Simulation summary

With rSCAN, we obtain for CrHfCN (space group P3m1) (cell parameters taken from HfMoCN) (remark: doubtful) a DOS near EF (about ±0.2 eV) of 0.471 states/eV per atom and an average band velocity magnitude at EF of 2.874 10⁵ m/s.
Calculations on GaB₃N₂P₂ (space group P2₁/m) with PBE+D3(BJ) yield an atomic volume of 13.2 Å3/atom.
With PBE+D3(BJ), we obtain for GeSiCSn (space group P3m1) (+1.2% [0001] uniaxial strain) a DOS near EF (about ±0.2 eV) of 0.062 states/eV per atom, an E_strain of 1.967 meV/atom and a uniaxial normal stress (compression negative) of 2.650 GPa.
As measured, AlGa2N3 (alloy, P63mc) has a band gap of 4.09 eV (film, photoluminescence peak). Calculations on the aluminum gallium nitride AlGa₂N₃ (space group P3m1) with r2SCAN yield a computed lowest direct bandgap of 2.778 eV.
With PBE, we obtain for the lithium silver gallium sulfide LiAgGa₂S₄ (space group I4̄2m) an electron effective mass of 0.24 mₑ.
Calculations on Al₄TeSeS₂ (space group P3m1) with MACE-MPA-0+D3(BJ) (machine-learned potential) yield an atomic volume of 23.9 Å3/atom.
Calculations on HgZnAl₆ intermetallic (space group P4/mmm) with WC (remark: doubtful: it includes the strain energy of another functional's geometry) yield a formation energy of -0.05 eV per atom.
With PBE, we obtain for HfHgNSb (space group P3m1) a formation energy of 0.22 eV per atom.